DFT results

[DFT-PBE] tetragonal RuCuAl3 (I4mm, no. 107), Sn at the Al position (Sn_{Al}) (next to 2 Al, 4 Cu and 4 Ru), site fraction 1/15 (remark: doubtful): near-Fermi-level density of states (DOS, window half-width ≈ 0.4 eV) = 0.362 states/eV per atom
[rev-vdW-DF2] rhombohedral sodium yttrium fluoride (NaYF4) (R-3m, no. 166), (11-20) slab, 7.9 Å thick (remark: doubtful: it includes the strain energy of another functional's geometry): surface energy σ = 0.58 J/m^2
[PBE0] monoclinic W2Mo2Se7Te (Pm, no. 6): calculated width of the largest electronic gap close to EF = 2.040 eV, calculated E_gap (HOMO-LUMO) = 2.040 eV
[PET-MAD-S 1.6+D3(BJ) (machine-learned potential)] cotunnite-type calcium hydride: atomic volume = 11.5 Å³ per atom [lab value: volume 11.98 Å³/atom (diffraction)]
[PBE0@PBE] hexagonal Mg4PBr5 (P-62m, no. 189): calculated minimum direct band gap = 3.830 eV
[DFT (LDA)] grattarolaite (Fe3PO7), neutral Fe vacancy (V_{Fe}), 33-atom supercell (remark: not the ground state): total spin moment ms of the cell = 37 μ_B, maximum spin magnetic moment on a single atom = 4.047 μ_B
[DFT (LDA)] 4H-NbSe2 (P-6m2), sheet, 3 layers: near-Fermi-level density of states (DOS, window half-width ≈ 0.2 eV) = 0.868 states/eV per atom
[SevenNet-0 (machine-learned potential)] Mo2AsP (Pmn21): atomic volume = 15.9 Å³ per atom